DFT (PBEsol) predicts that F2 S1 Ta1 [P4/mmm] (+2% biaxial strain in the (001) plane) (remark: doubtful) has an E_strained − E_unstrained of 12.45 meV/atom.
DFT (r2SCAN) gives HfZr2Nb2N5 [R3m] a length of lattice vector a of 3.186 Å, a unit cell dimension c of 38.96 Å, a D_calc of 8.972 g cm⁻³, an average nearest-neighbour interatomic distance of 2.237 Å, a minimum first-shell coordination distance d_min of Hf of 2.217 Å and a longest center-to-vertex distance in the Hf coordination polyhedron of 2.249 Å.
hybrid DFT (HSE06) gives a 2D sheet of Hf4 S3 Se2 Te3 (+1% biaxial strain in its plane) an EA of 4.80 eV.
As measured, unstrained SiC (2H, P63mc) has a band gap of 3.3 eV (298 K, indirect, approximate). GW (G0W0 from PBEsol) gives wurtzite SiC (-0.75% uniaxial strain along [11-20]) a calculated band gap Eg of 3.06 eV.
WC gives L12 NbZn3 [Pm-3m] a C44 of 112.6 GPa, a ν (Hill average) of 0.251, a speed of sound (longitudinal, polycrystalline) of 5.602 km s⁻¹, a transverse sound velocity vt of the polycrystalline aggregate of 3.228 km s⁻¹ and an elastic Debye temperature θD of 438.1 K.
DFT (PBEsol) gives C1 Si3 [R3m] (at 15 GPa) a V/N of 12.7 Å³/atom.
AM05 predicts that ordered W0.5Mo0.5Si2 [P2] has a V/N of 13.2 Å³/atom.
PET-OMat-S (machine-learned potential) gives tetragonal rutile VO2 (+2% uniaxial strain along [001]) (remark: doubtful: it relaxed to a cell whose proportions differ from the given one's by over 8%) an E_strained − E_unstrained of 3.167 meV/atom and a σ (uniaxial, tension positive) of 5.103 GPa.
PBE+U predicts that B2 F1 Fe1 O4 [P1] has a largest on-site spin moment of 4.320 μB.
DFT (PBE) gives LaCuZr2O6 [P4/mmm] an electron band mass of 0.41 m₀.
GFN1-xTB (tight binding) gives ordered GaP0.75As0.25 [Cm] (-3% uniaxial strain along [010]) an E_strained − E_unstrained of 6.675 meV/atom and a σ (uniaxial, tension positive) of -3.203 GPa.
Measurements on LaBi (Fm-3m) find a bulk modulus of 52 GPa (rock salt (B1), powder, high-pressure synchrotron XRD). DFT (PBE) gives B1 LaBi a bulk elastic modulus of 47 GPa.